Calculations on Y2CN2O2 (P-3m1) (+6.75% shear strain between [11-20] and [1-100]) with r2SCAN yield a static permittivity of 11.1. With r2SCAN, we obtain for γ-WO3 a lattice constant a of 7.632 Å, a lattice constant b of 7.394 Å, a lattice constant c of 10.69 Å, a density of 7.152 g/cm³, a β of the conventional cell of 134.5 ° and a longest distance from O to its first shell of neighbours of 1.982 Å. When it is measured, a = 7.297, b = 7.528, c = 7.68 Å (monoclinic, powder, P21/n setting, XRD Rietveld refinement, on the paper's own axes) and the density is 7.16 g/cm³ (specific gravity). With PET-OMAD-S (machine-learned potential), we obtain for LaInSe2 (P21/m) an energy of formation of -1.32 eV/atom. Calculations on Mg6ZnCd3 (Cm) with r2SCAN yield a mean distance from Zn to its 10 nearest neighbours of 2.919 Å and a mean distance from Cd to its 10 nearest neighbours of 2.974 Å. With SevenNet-0 (machine-learned potential), we obtain for MgY2ScP (P4/mmm) a lowest optical phonon at the zone centre (negative if imaginary) of 77.85 cm⁻¹. Calculations on Zr3RhNi2 (P4/mmm) with HSE06 yield an energy of formation of -0.51 eV/atom. Calculations on TiWPt6 (P-6m2) with HSE06 yield a density of states within about 0.2 eV of the Fermi level of 0.296 states/eV per atom. With PBEsol, we obtain for ThOsH6 (R-3m) (+2% biaxial strain parallel to (10-10)) an energy relative to the unstrained cell of 4.275 meV/atom and a mean in-plane stress, positive in tension of 3.995 GPa. Calculations on Pd2Al (Cmc21) (lattice fixed to that of Au2Al) with r2SCAN (remark: without LO-TO splitting) yield a top optical phonon of 251 cm-1. With r2SCAN, we obtain for VCr3B2 (Fmm2) a lowest optical phonon at the zone centre (negative if imaginary) of -155.7 cm⁻¹. Calculations on Pt2Cu2AsPS4 (Cm) (at 12 GPa) with vdW-DF3-opt1 yield a volume of 15.7 Å³/atom. Calculations on Au2SnSb (R3m) with MACE-MPA-0 (machine-learned potential) yield a bulk modulus of 67 GPa. With PET-OMAD-S (machine-learned potential), we obtain for GaSb (R-3m) a volume of 28.8 Å³/atom. With r2SCAN, we obtain for Pb3SnSe4 (R-3m) a volume of 28.9 Å³/atom. With TM, we obtain for MgNiCu (Imma) (remark: doubtful: it includes the strain energy of another functional's geometry) an energy of formation of -0.10 eV/atom. Calculations on Li3Ag3In2Al4Se12 (I-4) with HSE06 yield an energy of formation of -0.93 eV/atom.